Simulation summary

[LAK] Zn2GeSiN4 (I-4) (remark: doubtful): reciprocal of the direction-averaged inverse hole effective mass = 1.355 m₀
[MVS] Ru2VO6 (P42/mnm), on the lattice of Ta2VO6: electronic density of states near the Fermi level (within about 0.4 eV) = 0.831 states/eV per atom
[r2SCAN+rVV10] Ti2Ta2Ru2Co3Ni3 (Cm) (remark: doubtful: it includes the strain energy of another functional's geometry): relative energy E_rel (reference: R3m ordering) = -2.534 meV atom⁻¹
[MGGAC] orthorhombic BaTiO3 (remark: doubtful): reciprocal of the direction-averaged inverse hole effective mass = 1.243 m₀
[PBEsol] KHBr2 (R-3m): Debye temperature from elastic wave velocities = 83.88 K
[PBEsol] CrFe5Tl2 (I4/mmm): average volume per atom = 14 Å^3/atom
[LDA] KCuMnCl6 (P312): largest local magnetic moment (spin contribution) = 3.431 μ_B
[EAM (force field)] Co5Pt6 (Immm) (remark: doubtful: it relaxed to a cell whose proportions differ from the given one's by over 8%): B_0 = 227 GPa
[GW (G0W0 from r2SCAN)] Sn2H2Cl4 (P21/c): calculated band gap = 5.6 eV
[HSE06+BSE] SiH4 (C2/c), at 2 GPa: E_B of the lowest-lying direct exciton = 1.015 eV, lowest dipole-allowed exciton energy = 6.311 eV, lowest photon energy hν with α ≥ 10 μm⁻¹ = 6.136 eV, reflectivity at 589 nm = 9.317 %, 589 nm refractive index = 1.879
[PBEsol] Y2Ag2Cd3 (C2/m): electronic density of states near the Fermi level (within about 0.2 eV) = 0.646 states/eV per atom
[SevenNet-l3i5 (machine-learned potential)] CaCo5 (P6/mmm), +1.2% shear strain between [11-20] and [1-100]: E_strained − E_unstrained = 0.162 meV atom⁻¹, shear stress σ_s = 0.310 GPa
[PBEsol+SOC] Rb2UBr6 (Fm-3m), +3% biaxial strain in the (001) plane: magnetic moment = 0.2 Bohr magnetons per atom
[PBEsol] Ti6IrCo (I4/mmm): magnetic moment = 0.1 Bohr magnetons per atom
[r2SCAN] Hf2TiSiO8 (P2/m), at 9 GPa: calculated minimum direct band gap = 2.729 eV
[HISS] Ti4InC2O (P-6m2): average volume per atom = 12 Å^3/atom
[r2SCAN] L12 VRh3, +2.4% biaxial strain in the (111) plane: average volume per atom = 14 Å^3/atom; vs experimental value: unstrained VRh3 (Pm-3m): volume 13.55 Å³/atom (diffraction)
[revTPSS] Y3Ir2AgIn3 (P-62m), at 2 GPa: electronic density of states near the Fermi level (within about 0.2 eV) = 0.617 states/eV per atom
[PBEsol] KLaHf2O6 (Amm2), at 2.5 GPa: first-shell K bond distance (max.) = 3.090 Å, volumetric strain = -1.507 %
[PBEsol] Cu3BrI2 (Imm2): reciprocal of the direction-averaged inverse hole effective mass = 0.424 m₀, G_VRH = 15.28 GPa, Young's modulus (Voigt–Reuss–Hill average) = 41.62 GPa, ν (Hill average) = 0.362, longitudinal wave speed c_L in a polycrystal = 3.469 km/s
[DD-r2SCANH] C4H6N2S2Ge (Pmmn): calculated band gap = 6.5 eV
[HSE06] K3AlF6 (I4/m), on the lattice of Rb3AlF6: calculated minimum direct band gap = 8.029 eV
[SCAN] Cs2SnCl2At2 (I4/mmm): formation energy per atom = -1.6 eV per atom
[rev-vdW-DF2] Sn3O4 (P21/c): effective mass of electrons = 0.58 m₀
[PBEsol] MnAl6Ge2 (P-62m): formation energy per atom = -0.1 eV per atom
[PET-OMat-S (machine-learned potential)] Au3TaSe4 (P-42m): average volume per atom = 26 Å^3/atom
[r2SCAN] Ta3Rh5 (Cmmm), -2.4% biaxial strain in the (010) plane: lattice parameter a = 7.393 Å, b = 8.354 Å, lattice parameter c = 3.868 Å, crystal density = 14.70 g/cm³, average nearest-neighbour interatomic distance = 2.636 Å, minimum distance from Ta to its nearest neighbors = 2.583 Å
[HSE06] CoNiHf3Si4 (Cm): average volume per atom = 15 Å^3/atom
[PBEsol] BiPb2TaO6 (I4/m): average volume per atom = 15 Å^3/atom
[r2SCAN] Pb2SnSi3C6 (P1): average volume per atom = 14 Å^3/atom
[r2SCAN] In2Sn (Fm-3m) (remark: doubtful: differences from other cells or methods may come from unequal k-meshes, smearings or other settings): wavenumber of the lowest-lying optical phonon at the Brillouin zone centre (negative if imaginary) = 88.84 cm-1
[PBEsol] Ca2In6SiGe (Amm2): formation energy per atom = -0.1 eV per atom